Experiment gives NiAl (Pm-3m) a volume of 11.96 Å³/atom (diffraction). DFT-PBEsol gives nickel monoaluminide (NiAl) (space group Pnma, no. 62) a volume per atom of 12 Å³ per atom.

PET-OMAD-S (machine-learned potential) gives zirconium monophosphide (ZrP) (space group Fm$\bar{3}$m, no. 225) (under 7.5 GPa pressure) (remark: without LO-TO splitting) a top zone-centre optical mode of 364 1/cm.

DFT-r2SCAN predicts that TaNbN$_{2}$ (space group Pmmn, no. 59) has a volume per atom of 11 Å³ per atom.

GFN1-xTB (tight binding) gives germanium carbide (GeC) (space group P3m1, no. 156) (ε$_{biax}$ = -4.5% in the (0001) plane) a wavenumber of the lowest-lying optical phonon at the Brillouin zone centre (negative if imaginary) of 87.03 1/cm.

PBE+D3(BJ) predicts that Au$_{4}$C$_{2}$N$_{3}$F$_{3}$ (space group P$\bar{6}$2m, no. 189) has a crystal density of 7.994 g/cc, a mean nearest-neighbor separation of 1.665 Å, a lattice parameter a of 4.903 Å and an average nearest-neighbor distance at the 3-coordinate Au site of 2.359 Å.

PET-OMat-S (machine-learned potential) predicts that HfSiC2 (space group R3m) has a c$_{44}$ of 21.57 GPa, a ν (Hill average) of 0.347, a polycrystalline longitudinal sound velocity of 5.683 km s⁻¹, a shear sound speed (polycrystalline) of 2.748 km s⁻¹ and a Debye temperature (elastic) of 387.5 K.

DFT-r2SCAN predicts that SiGe (space group P$\bar{6}$m2, no. 187) has a lattice parameter a of 3.906 Å, a c-axis lattice parameter of 6.453 Å, a crystal density of 3.922 g/cc and a mean nearest-neighbor separation of 2.381 Å.

DFT (LDA) predicts that cadmium telluride (CdTe) (uniaxial strain ε = -3% along [111]) has an E(ε) − E(0) of 4.907 meV per atom and a uniaxial stress (tension positive) of -1.517 GPa.

DFT-PBEsol gives Ni$_{3}$AuIn$_{2}$ (space group I4mm, no. 107) a volume per atom of 16 Å³ per atom.

DFT-r2SCAN gives Nb$_{2}$RuCu (space group P4/mmm, no. 123) (uniaxial strain ε = -2% along [001]) a volume per atom of 15 Å³ per atom.

DFT-PBEsol predicts that Al2BP3 (space group C222) has a volume per atom of 17 Å³ per atom.

DFT-PBEsol predicts that V$_{3}$Co$_{2}$NiSi$_{3}$ (space group P3m1, no. 156) has a mean density of states in a window of roughly ±0.2 eV centred on E$_{F}$ of 0.566 states/eV per atom and a largest single-site spin moment (m$_{max}$) of 0.000 μ_B.

DFT-PBEsol gives cesium hexaiodostannate double perovskite (+1.5% biaxial (001) strain at constant perpendicular cell length) a mean nearest-neighbor separation of 3.151 Å, a shortest bond length from I to its first coordination sphere of 2.873 Å and a d$_{max}$ from I to its first coordination shell of 2.878 Å.

EAM (force field) gives WMo (space group Cmme, no. 67) a G$_{VRH}$ of 140.8 GPa, an E$_{VRH}$ of 363.7 GPa, a ν (Hill average) of 0.291, a polycrystalline longitudinal sound velocity of 5.698 km s⁻¹, a shear sound speed (polycrystalline) of 3.093 km s⁻¹ and a Debye temperature (elastic) of 409.6 K.

PET-MAD-S 1.6 (machine-learned potential) gives Hg$_{4}$ZnSe$_{5}$ (space group R3m, no. 160) a bulk modulus B$_{0}$ of 48 GPa.

DFT-PBEsol predicts that NiSi2 (space group Fm-3m) (-1% biaxial strain in the (001) plane) has a mean density of states in a window of roughly ±0.2 eV centred on E$_{F}$ of 0.296 states/eV per atom, a ⟨v$_{F}$⟩ of 6.511 10⁵ m/s, an E(ε) − E(0) of 0.899 meV per atom and a ⟨σ$_{∥}$⟩ (tension positive) of -1.238 GPa.

DFT-HSE06 predicts that an atomically thin sheet of WMoS$_{2}$Te$_{2}$ has a calculated band gap E$_{g}$ of 1.6 eV.

Measurements on MnBr2 (P-3m1) find a band gap of 5.1 eV (film, 2 layers, 1.7 K, scanning tunnelling spectroscopy). HSEsol gives manganese bromide (MnBr$_{2}$) (space group C2/m, no. 12) (ε$_{biax}$ = +0.8% in the (001) plane) a calculated band gap E$_{g}$ of 4.3 eV.

DFT-PBEsol predicts that Ba$_{2}$ZrTiO$_{6}$ (space group P4/mmm, no. 123) (uniaxial strain ε = +1.5% along [001]) (remark: doubtful) has a CBM effective mass of 0.63 m0.

DFT-r2SCAN predicts that AgPt$_{3}$Au$_{2}$ (space group C2, no. 5) (ε$_{biax}$ = +0.8% in the (001) plane) has a d$_{max}$ from Ag to its first coordination shell of 2.935 Å and a strain component in the direction normal to (001) of -0.885 %.

PBE+D3 gives Al2PAs (space group P3m1) (-4.5% biaxial strain in the (11-20) plane, other dimensions held) a CBM effective mass of 0.33 m0.

Experiment gives Cs2NaCrF6 (R-3m) a volume of 17.06 Å³/atom (diffraction). MACE-MPA-0 (machine-learned potential) predicts that Cs2NaCrF6 (space group Fm-3m) has a volume per atom of 18 Å³ per atom.

optB88-vdW gives MnSb$_{2}$Se$_{4}$ (space group C2/m, no. 12) (ferromagnetic (001) planes stacked antiferromagnetically) a largest single-site spin moment (m$_{max}$) of 4.183 μ_B.

DFT (LDA) predicts that WMoSi2C4 (space group P3m1) (+0.5% biaxial strain in the (0001) plane) has a mean density of states in a window of roughly ±0.2 eV centred on E$_{F}$ of 0.379 states/eV per atom.